Computed values

crystal & symmetry & case & method & V/N [Å^3/atom] & measured \\
\hline
LiBC & F-43m & - & DFT-PBE & 6.3 & - \\
AuInTe2 & I-42d & - & DFT-r2SCAN & 33.4 & - \\
Na$_{2}$CuBe$_{3}$As$_{3}$ & Imm2 & - & r²SCAN+rVV10 & 16.1 & - \\
half-Heusler TiCoSn & - & - & DFT-r2SCAN & 17.4 & volume = 17.97 Å³/atom (diffraction) \\
Gd4Rh7Pb6 & Im-3m & - & DFT-r2SCAN & 20.9 & - \\
K$_{2}$OsBr$_{4}$F$_{2}$ & I4/mmm & - & r²SCAN+rVV10 & 25.8 & - \\
IrTeBr & Pmmn & - & optB86b-vdW & 25.7 & - \\
GdRu$_{2}$P$_{2}$ & I4/mmm & - & DFT-r2SCAN & 15.8 & - \\
Ga$_{12}$O$_{17}$ & P6$_{3}$/mmc & - & DFT-r2SCAN & 11.9 & - \\
LaRu$_{2}$B$_{6}$ & Immm & - & DFT-PBE & 10.4 & - \\
MnPdI & R3m & - & r²SCAN+rVV10 & 21.8 & - \\
CdMn$_{2}$O$_{3}$ & Immm & - & r²SCAN+U & 11.7 & - \\
Sr(OH)F·2H$_{2}$O & Pmc2$_{1}$ & - & r²SCAN+rVV10 & 9.5 & - \\
WNiSi & Cmcm & spin polarisation off & DFT-r2SCAN & 12.1 & - \\
Ac$_{2}$NiMnO$_{6}$ & P4/mmm & - & r²SCAN+U & 12.2 & - \\
BNI & Aem2 & - & r²SCAN+rVV10 & 20.1 & - \\
CdIrF$_{6}$ & R-3 & - & DFT-r2SCAN & 14.0 & - \\
FeCoRuSi & F-43m & - & DFT-r2SCAN & 11.9 & - \\
RbAg$_{2}$VS$_{4}$ & Ama2 & - & r²SCAN+rVV10 & 25.4 & - \\
LiTl$_{3}$Br$_{6}$ & Fm-3m & - & r²SCAN+rVV10 & 30.4 & - \\
CaC$_{2}$ (calcium dicarbide) & Cmc2$_{1}$ & - & DFT-r2SCAN & 16.2 & CaC2 (P-1): volume = 16.32 Å³/atom (diffraction) \\
AgNiF$_{6}$ & P-1 & - & r²SCAN+U & 12.0 & - \\
Li5CuFe2O8 & P2 & - & r²SCAN+U & 8.5 & - \\
LaMo$_{2}$Si$_{2}$C & P4/mmm & - & DFT-r2SCAN & 16.4 & - \\
KGaTi2O6 & Amm2 & no spin & DFT-r2SCAN & 13.3 & - \\
YSc & P-6m2 & - & DFT-PBE & 28.7 & - \\
Zr4Co3Ni2Al3 & Amm2 & - & r²SCAN+rVV10 & 14.7 & - \\
Co$_{6}$IrPt & Fm-3m & - & DFT-r2SCAN & 12.1 & - \\
CsHg$_{2}$AlTe$_{4}$ & I-42d & - & DFT-PBE & 45.3 & - \\
GdPtIn & P-62m & - & DFT-PBE & 22.6 & - \\
BaMg(CO3)2 & R3m & - & DFT-r2SCAN & 13.2 & BaMg(CO3)2 (R32): volume = 12.21 Å³/atom (diffraction) \\
LiLuO$_{2}$ & P2$_{1}$/m & - & DFT-HSE06 & 10.5 & - \\